Calculated properties

KY4Th3As6Te2 in P2/m / DFT-r2SCAN / cell volume per atom: 28 Å³/atom
α-NaFeO2 / DFT-r2SCAN / cell volume per atom: 11 Å³/atom; vs measured: NaFeO2 (Pna21): volume = 13.60 Å³/atom (diffraction)
Mn3Ir in P63/mmc / DFT-r2SCAN / cell volume per atom: 14 Å³/atom
K2PtAs2 in Cmcm / r²SCAN+rVV10 / cell volume per atom: 27 Å³/atom
PbSnP4N8 in Pc / r²SCAN+rVV10 / cell volume per atom: 13 Å³/atom
Au2Cd3 in P-3m1 / DFT-r2SCAN / cell volume per atom: 21 Å³/atom
Ta8CuAu3 in Pmmm / DFT-r2SCAN / cell volume per atom: 17 Å³/atom
Cu2AuO4 in C2/c / r²SCAN+U+rVV10 / cell volume per atom: 11 Å³/atom
BaLaScOsSiO3 in P4/nmm / DFT-r2SCAN / cell volume per atom: 17 Å³/atom
ThTc in Cmcm / DFT-r2SCAN / cell volume per atom: 23 Å³/atom
KNaGa2O4 in I-4 / DFT-HSE06 / cell volume per atom: 14 Å³/atom
InAl2Sb3 in Cc / r²SCAN+rVV10 / cell volume per atom: 31 Å³/atom
K15N16O16ClF32 in P1 / r²SCANh / cell volume per atom: 16 Å³/atom
SmBS3 in Pna21 / DFT-r2SCAN / cell volume per atom: 20 Å³/atom; vs measured: volume = 19.53 Å³/atom (298 K, diffraction)
Ni4GaGe in Pmn21 / DFT-r2SCAN / cell volume per atom: 11 Å³/atom
HfZr4C4 in I4/m / DFT-r2SCAN / cell volume per atom: 14 Å³/atom